Calculated properties

1. ordered In0.25Al0.75P (Amm2, No. 38): GGA-PBEsol electron effective mass 0.33 m₀
2. Si (C2/m, No. 12): r²SCAN electron effective mass 0.30 m₀; vs measured: Si (Fd-3m): electron mass = 0.26 mₑ (a conductivity mass)
3. Fr2NiF6 (francium nickel fluoride) (Fm-3m, No. 225), +1.5% biaxial strain in the (001) plane: BEEF-vdW (remark: doubtful) electron effective mass 4.88 m₀
4. CsCuF6 (cesium copper fluoride) (R-3, No. 148), on the lattice of CsAuF6: r²SCAN (remark: doubtful) electron effective mass 4.27 m₀
5. defect chalcopyrite HgGa2Se4: GGA-PBEsol electron effective mass 0.10 m₀
6. Be1 Br6 Ge1 K1 Na1 (R3, No. 146): HSE electron effective mass 0.98 m₀
7. Hf2 S5 Se3 Zr2 (Pm, No. 6): rev-vdW-DF2 electron effective mass 0.42 m₀
8. Cl1 Ge1 H3 (Cmc21, No. 36): rVV10 electron effective mass 0.49 m₀
9. Sr2CaB6O12 (R-3), on the lattice of Ba2CaB6O12: r²SCAN electron effective mass 0.56 m₀
10. BaGa2Se4 (barium gallium selenide) (Cccm, No. 66), +2.25% biaxial strain in the (010) plane, other dimensions held: vdW-DF2 electron effective mass 0.43 m₀
11. YI3 (yttrium iodide), freestanding sheet: GGA-PBEsol electron effective mass 0.58 m₀
12. Ba2TiO4 (barium titanium oxide) (I4/mmm, No. 139): TASK (remark: doubtful) electron effective mass 0.74 m₀
13. C4H6Te2 (Fdd2): rVV10 (remark: doubtful) electron effective mass 1.83 m₀
14. Al4 Ga2 P3 Sb3 (Pmm2, No. 25): AM05 electron effective mass 0.14 m₀
15. cubic double perovskite Ba2YNbO6, +2.4% biaxial strain in the (001) plane: r²SCAN (remark: doubtful) electron effective mass 0.76 m₀
16. Al1 H1 P1 Rb1 (P63mc, No. 186): GGA-PBEsol electron effective mass 0.43 m₀